Calculated properties

According to PBE+D3(BJ), Mg2SnGeO4 (space group Pm) (remark: doubtful: the cell and its end members may not have kept one structure) has an energy of mixing from MgSnO2 and MgGeO2 in the P21/m structure of 16.67 meV/atom.
According to PBE+D3(BJ), an isolated sheet of tetragonal silver(I) iodide (2 layers thick) has a mean distance to the nearest neighbour of 2.897 Å and a mean spacing of the layers of 6.409 Å.
According to r²SCAN+rVV10, an isolated sheet of α-stannous oxide (3 layers thick) has an electron affinity of 3.87 eV. As measured, SnO (P4/nmm) has an electron affinity of 3.8 eV (printed film about 4 nm thick, UPS).
At the vdW-DF-cx level, a neutral Cu-on-Na antisite (13-fold site) in monoclinic Cu4 Na2 S3 (space group C2/m) (36-atom cell, chemical potentials of the pure elements) (remark: doubtful: it includes the strain energy of another functional's geometry) shows a formation energy of 2.69 eV.
At the r²SCAN+D3(BJ) level, cubic C3 N1 Sc4 (space group Pm-3m) shows a density of states within about 0.4 eV of the Fermi level of 0.565 states/eV per atom, a shear modulus (Hill average) of 94.37 GPa, a Young's modulus (Hill average) of 240.0 GPa, a highest zone-centre vibration of the computed cell of 508.6 cm⁻¹, an energy of mixing from ScN and ScC in the Fm-3m structure of 29.9 meV/atom and a Poisson's ratio (Hill average) of 0.272.
At the PBE level, GeC7 (space group P-43m) shows a volume of 7.2 Å³/atom.
At the LDA level, a neutral W vacancy (site 3 of 3) in W3MoSe8 (space group Pmm2) (24-atom cell) shows a largest spin moment on one atom of 0.000 μB.
At the LDA level, a (100)-oriented orthorhombic Re1 Ta1 surface (space group Cmmm) (7.9-Å-thick slab) shows a work function of 4.32 eV.
At the SevenNet-0+D3(BJ) (machine-learned potential) level, rhombohedral Mo1 Se1 Te1 (space group R3m) shows a volume of 22.3 Å³/atom.
According to rSCAN, TaWS2Se2 (space group P3m1) has a density of states within about 0.4 eV of the Fermi level of 0.342 states/eV per atom.
According to rSCAN, a neutral vacant N site in rhombohedral N3 Nb1 Ta2 (space group R32) (24-atom cell, chemical potentials of the pure elements) (remark: doubtful: it includes the strain energy of another functional's geometry) has a formation energy of 5.13 eV.
According to LDA, CaGa2P2 (space group P63/mmc) has a calculated gap between filled and empty levels of 0.029 eV.
At the EAM (force field) level, a (100)-oriented tetragonal Fe1 Ni2 surface (space group I4/mmm) (6.3-Å-thick slab) shows a surface energy of 2.06 J/m2.
At the rVV10 level, ZrMo3Te8 (space group Pm) shows a volume of 27.2 Å³/atom.
At the PBEsol level, a (100)-oriented orthorhombic nickel monosilicide surface (space group Pnma) (7.7-Å-thick slab) shows a work function of 4.90 eV. When NiSi (Pnma) is measured, the work function is 4.84 eV.
At the PBE level, a (101)-oriented tetragonal B2 C2 Y1 surface (space group P4/mbm) (7.3-Å-thick slab) (remark: doubtful: it includes the strain energy of another functional's geometry) shows a surface energy of 1.99 J/m2.
According to r2SCAN, HfTa3C4 (space group R-3m) (under +3% of biaxial strain in the (111) plane) has a density of states within about 0.4 eV of the Fermi level of 0.316 states/eV per atom.
According to rSCAN, Fe (space group Fm-3m) (remark: doubtful) has a density of states within about 0.4 eV of the Fermi level of 1.597 states/eV per atom.
At the PET-OMat-S+D3(BJ) (machine-learned potential) level, a sheet of Sb2Te3 (space group R-3m) (3 layers) shows a cleavage energy of 0.39 J/m2.
At the PBEsol level, a (100)-oriented orthorhombic Ni3 Sn1 surface (space group Pmmn) (6.3-Å-thick slab) shows a mean distance to the nearest neighbour of 2.529 Å, a distance between the film's outermost nuclei of 4.473 Å and a shortest distance between two atoms of 2.497 Å.
According to r2SCAN, neutral Li in an interstitial position in schafarzikite-type zinc antimonite (28 atoms/cell) has a largest shift of a host atom of 0.684 Å.
According to PET-OMat-S (machine-learned potential), beta-manganese pyrovanadate (space group C2/m) (remark: not the ground state) has a bulk modulus of 97 GPa.
According to PBEsol, a (100)-oriented orthorhombic platinum silicide surface (space group Pnma) (11.2-Å-thick slab) has a density of states within about 0.2 eV of the Fermi level of 0.279 states/eV per atom.
At the HSE06@PBE level, a sheet of orthorhombic GeS (space group Pnma) (3 layers) shows an electron affinity of 3.26 eV. In the lab, GeS (Pnma) shows an electron affinity of 4.11 eV (photoemission ionisation energy minus band gap).
At the LAK level, C substituting for N (next to 3 Mo and 3 Nb) in Nb2MoN3 (space group P-6m2) (1 in 12) shows a density of states within about 0.4 eV of the Fermi level of 0.230 states/eV per atom.
According to PBEsol, an Al dopant on a Zn site (next to 2 S, 1 Se and 1 Te) in trigonal S2 Se1 Te3 Zn6 (space group P31m) (1 out of 18) has a lattice constant a of 7.096 Å, a lattice constant c of 6.662 Å, a mean distance from the doped site to its 4 nearest neighbours of 2.486 Å and a change in volume per atom of 1.032 %.
According to r2SCAN, a (100)-oriented monoclinic Cd1 O3 Sn2 surface (space group C2/m) (9.1-Å-thick slab) has an electron affinity of 2.83 eV.
At the PET-OMat-S (machine-learned potential) level, cubic Hg3 Li8 Na4 Pb1 (space group Pm-3m) shows a formation energy of -0.22 eV/atom.
At the r2SCAN level, a neutral Zn-on-Mg antisite in MgZn3O4 (space group P3m1) (32-atom cell) shows a mean outward shift of the defect site's first shell of neighbours of 0.013 Å and a largest shift of a host atom of 0.021 Å.
According to PET-OMAD-S (machine-learned potential), orthorhombic Cr2 Li1 Na3 O8 (space group Amm2) has a bulk modulus of 39 GPa.
At the PBE level, orthorhombic Ni2 Pd1 Pt1 Ru2 Si3 (space group Amm2) (remark: doubtful: it includes the strain energy of another functional's geometry) shows an energy of mixing from PtPd3Ni2Si3 and PtRu3Ni2Si3 in the Amm2 structure of 17.47 meV/atom.
At the PBE+D3(BJ) level, rhombohedral Cd1 Li4 P2 (space group R-3m) (remark: doubtful: it includes the strain energy of another functional's geometry) shows a formation energy of -0.54 eV/atom.